Simulation summary

[MACE-MPA-0+D3(BJ) (machine-learned potential)] HfGeO4 in F-43m: volume per atom = 25.4 Å³/atom; vs experimental value: HfGeO4 (I41/a): volume 10.34 Å³/atom (diffraction)
[DFT-r2SCAN] YMg4Ca in F-43m, Mn_Mg defect, 1 out of 16 (remark: doubtful): total spin moment per cell = 4.457 μ_B
[DFT-PBE] CsTlP2S6 in Imm2, (100) surface, 7.1 Å film: electron affinity χ = 3.74 eV
[DFT-PBE] AuNa2As in Cmcm, Va_Au⁰ defect, 32-atom host supercell, chemical potentials taken from the elemental phases: E_f = 1.29 eV
[MACE-MPA-0 (machine-learned potential)] HfSn3O8 in Pmmm: enthalpy of formation = -2.29 eV per atom
[DFT-PBEsol] Zn2CdMgO4 in Amm2: average electron effective mass = 0.17 m_0
[DFT-PBEsol] InGaS3 in R3c, (11-20) surface, 12.7 Å film (remark: doubtful: the cells may differ in a second way, such as a distortion that only some of them made, so their differences needn't come from the stated change): electron affinity χ = 5.18 eV
[vdW-DF-cx] Ga4Te3Se in P3m1, P_Te defect (site 2 of 3), 1 out of 12 (remark: doubtful: it includes the strain energy of another functional's geometry): energy of substitution = 0.72 eV
[WC] MoW2 in I4/mmm, (001) facet, 9.4 Å thick film (remark: doubtful: it includes the strain energy of another functional's geometry): surface energy σ = 4.26 J/m2
[DFT-PBEsol] In4Se3S in Pm-3m: bulk elastic modulus = 60 GPa
[PET-OMAD-S (machine-learned potential)] PtPd in P4/nmm, (100) facet, 4.1 Å thick film: surface energy σ = 2.07 J/m2
[DFT (LDA)] Ti4Si3Ge in Fmmm, neutral Ge-on-Ti antisite (site 2 of 2), 32-atom cell: near-Fermi-level density of states (DOS, window half-width ≈ 0.4 eV) = 0.637 states/eV per atom
[PET-OMAD-S (machine-learned potential)] fluorite-type ScH2 in Fm-3m: volume per atom = 8.8 Å³/atom; vs experimental value: volume 9.12 Å³/atom (diffraction)
[DFT-PBEsol] L11 CuNi in R-3m: volume per atom = 10.8 Å³/atom
[DFT-PBEsol] AlInN2 in P3m1, (11-20) facet, 6.6 Å thick film: surface energy σ = 1.50 J/m2
[DFT-HSE06] SnNaN in P63mc, Sb_Sn defect, 25% Sb substitution (remark: doubtful): total spin moment per cell = 0.040 μ_B, highest spin magnetic moment among all atomic sites = 0.017 μ_B
[DFT (LDA)] GaAlN2 in P-4m2, (100) surface, 11.0 Å film (remark: doubtful: it includes the strain energy of another functional's geometry): surface energy σ = 2.33 J/m2
[DFT-PBEsol] Cd5SeTe4 in Cm: hole conductivity effective mass (directional harmonic mean) = 0.127 m_0
[DFT (LDA)] β-GaLiO2, (010) facet, 9.6 Å thick film: theoretical minimum direct band gap = 2.806 eV; vs experimental value: bulk GaLiO2 (Pna21): band gap 5.2 eV
[rev-vdW-DF2] InCuF4 in C2/m: volume per atom = 14.3 Å³/atom
[DFT-PBEsol] RuO2 in P42/mnm, Va_O⁰ defect, supercell of 24 atoms: near-Fermi-level density of states (DOS, window half-width ≈ 0.4 eV) = 0.700 states/eV per atom
[DFT-PBE] GeSi5 in I-4m2: theoretical energy gap = 0.57 eV
[PW91] 3R-MoSe2, 2D slab, thickness of 5 layers (remark: doubtful): ionisation energy = 4.75 eV
[LAK] GeO2, slab cut parallel to the (101) plane, thickness ~7 Å, S replacing the outermost O atoms: theoretical energy gap = 1.71 eV